Calculations on half-Heusler CdLiP (F-43m, #216) with r²SCAN yield an a-axis length of 6.092 Å. Experimentally, it has a = 6.087 Å (experimental value quoted from Pearson's Handbook). Calculations on orthorhombic VAgCs2S4 (Fddd, #70) with LDA yield an a-axis length of 5.631 Å, a cell parameter along the b axis of 13.669 Å and a c-axis length of 23.246 Å. When it is measured, a = 5.846, b = 13.943, c = 24.241 Å (on the paper's own axes). Calculations on cubic Pt (platinum) (Fm-3m, #225) with RPBE yield a magnetic moment per atom of 0.00 μB/atom. With revPBE, we obtain for tetragonal ZrO2 (zirconium dioxide) (P4_2/nmc, #137) a volume of 11.8 Å3/atom. Experiment gives it a volume of 11.16 Å³/atom (diffraction). Calculations on Ba2Cu3O4Cl2 (I4/mmm) with RPBE yield a Cu spin magnetic moment m_s of 0.44 μ_B. Experiment gives it an ordered moment of 0.61 μB (for Cu, 5 K, neutron powder diffraction). With optB88-vdW, we obtain for orthorhombic PbAlO4B (Pnma, #62) a calculated band gap of 2.84 eV. With r²SCAN+rVV10, we obtain for cubic RhAs3 (rhodium triarsenide) (Im-3, #204) an a-axis length of 8.473 Å. When it is measured, a = 8.443 Å. Calculations on chalcopyrite CdSnAs2 (I-42d) with revPBE yield a C33 of 61.9 GPa, a C44 of 30.0 GPa and a C66 of 29.1 GPa. With HSEsol, we obtain for Aurivillius-phase strontium bismuth niobate (Cmc2_1, #36) a calculated band gap of 3.56 eV. Measurements on SrBi2Nb2O9 (Cmc21) find a band gap of 3.43 eV (powder, UV-visible absorption edge). With G0W0 from r²SCAN, we obtain for orthorhombic Ba3GeS5 (Pnma, #62) (structure from r2SCAN with the rVV10 vdW correction) a calculated E_g^dir of 3.91 eV. Experiment gives Ba3GeS5 (Pnma) a band gap of 3.0 eV (orthorhombic, single crystal). With rVV10, we obtain for geikielite (magnesium titanate) a C33 of 258 GPa, a C44 of 75.8 GPa and a C66 of 91.5 GPa. Calculations on C15 Rh2Lu with optB88-vdW yield an a-axis length of 7.456 Å. As measured, it has a = 7.412 Å (C15 Cu2Mg type).